## strontium ruthenium oxide (Sr<sub>2</sub>Ru<sub>3</sub>O<sub>10</sub>) in C2/m
PBE results
atomic volume: 13.8 Å³/atom

## Ti<sub>3</sub>Mn<sub>3</sub>BP<sub>2</sub> in P-62m
r2SCAN results
atomic volume: 12.2 Å³/atom

## Hf<sub>2</sub>Nb<sub>3</sub>C<sub>3</sub>Te<sub>4</sub> in P3m1
PBE results
atomic volume: 20.8 Å³/atom

## TiOCl<sub>2</sub> in Imm2
r2SCAN+rVV10 results
atomic volume: 19.3 Å³/atom

## tantalum vanadium carbide (Ta<sub>4</sub>VC<sub>5</sub>) in C2/m, no spin
r2SCAN+rVV10 results
atomic volume: 10.7 Å³/atom

## gold chloride (AuCl) in I4<sub>1</sub>/amd
rev-vdW-DF2 results
atomic volume: 25.1 Å³/atom

## tetragonal CsAuI3 in I4/mmm
r2SCAN results
atomic volume: 42.8 Å³/atom
experiment: volume 41.49 Å³/atom (297 K, diffraction)

## zirconium vanadium fluoride (ZrVF<sub>6</sub>) in P-31m
r2SCAN+U results
atomic volume: 15.5 Å³/atom
experiment: ZrVF6 (Fm-3m): volume 16.74 Å³/atom (diffraction)

## lanthanum iron chloride (La<sub>2</sub>Fe<sub>2</sub>Cl) in P6<sub>3</sub>/mmc
r2SCAN results
atomic volume: 24.3 Å³/atom

## PbMgSiO4 in P1
PBE results
atomic volume: 15.9 Å³/atom

## NbTe<sub>2</sub>I<sub>2</sub> in C2/m
r2SCAN+rVV10 results
atomic volume: 33.1 Å³/atom

## TlAlSi<sub>2</sub>Te<sub>6</sub> in P1
HSEsol results
atomic volume: 32.6 Å³/atom

## LaMgAlSi2 in P3m1
r2SCAN results
atomic volume: 23.2 Å³/atom

## lithium strontium palladium hydride (LiSr<sub>2</sub>PdH<sub>5</sub>) in Pmmm
r2SCAN results
atomic volume: 12.5 Å³/atom

## La2BeO4 in P21/m
r2SCAN results
atomic volume: 13.7 Å³/atom

## lithium manganese arsenide (LiMnAs) in P4/nmm
r2SCAN results
atomic volume: 17.4 Å³/atom
experiment: volume 18.72 Å³/atom (diffraction)

## La<sub>4</sub>Ag<sub>6</sub>O<sub>4</sub>Se<sub>5</sub> in I4/mmm
r2SCAN results
atomic volume: 20.3 Å³/atom

## Rb3Bi2Br9 in P1
r2SCAN+rVV10 results
atomic volume: 38.8 Å³/atom

## bismuth telluride (Bi<sub>2</sub>Te<sub>3</sub>) in P-3m1
PBE results
atomic volume: 37.9 Å³/atom
experiment: Bi2Te3 (R-3m): volume 33.87 Å³/atom (diffraction)

## Sr<sub>2</sub>P<sub>2</sub>PoS<sub>5</sub> in P-1
r2SCAN results
atomic volume: 26.1 Å³/atom

## Lu4In2O9 in Pmm2
HSE06 results
atomic volume: 13.9 Å³/atom

## lanthanum aluminum germanide (LaAl<sub>2</sub>Ge<sub>2</sub>) in P-3m1
r2SCAN results
atomic volume: 22.5 Å³/atom
experiment: volume 22.43 Å³/atom (diffraction)

## lithium manganese nickel germanide (Li<sub>3</sub>Mn<sub>4</sub>Ni<sub>4</sub>Ge<sub>4</sub>) in I-42m
r2SCAN results
atomic volume: 12.7 Å³/atom

## 1T-NbTe<sub>2</sub>
r2SCAN+D4 results
atomic volume: 27.5 Å³/atom
experiment: NbTe2 (C2/m): volume 26.20 Å³/atom (diffraction)

## Hf-Ir compound Hf<sub>5</sub>Ir<sub>3</sub> in P6<sub>3</sub>/mcm
PBE results
atomic volume: 19.1 Å³/atom

## barium strontium titanium oxide (BaSrTiO<sub>4</sub>) in Cmcm
r2SCAN results
atomic volume: 17.4 Å³/atom

## Ge2VO6 in P42/mnm
r2SCAN+U results
atomic volume: 9.5 Å³/atom

## Hg-Zn compound HgZn<sub>3</sub> in R-3m
r2SCAN+rVV10 results
atomic volume: 16.7 Å³/atom

## lutetium copper telluride (LuCuTe<sub>2</sub>) in P6<sub>3</sub>mc
r2SCAN results
atomic volume: 27.4 Å³/atom

## PdGeF<sub>8</sub> in C2/c
r2SCAN results
atomic volume: 12.3 Å³/atom

## potassium lithium selenide (KLiSe) in Pnma
HSE06 results
atomic volume: 26.5 Å³/atom
experiment: KLiSe (P4/nmm): volume 24.62 Å³/atom (diffraction)

## GdTe2O5Cl in P4/nmm
r2SCAN+rVV10 results
atomic volume: 14.1 Å³/atom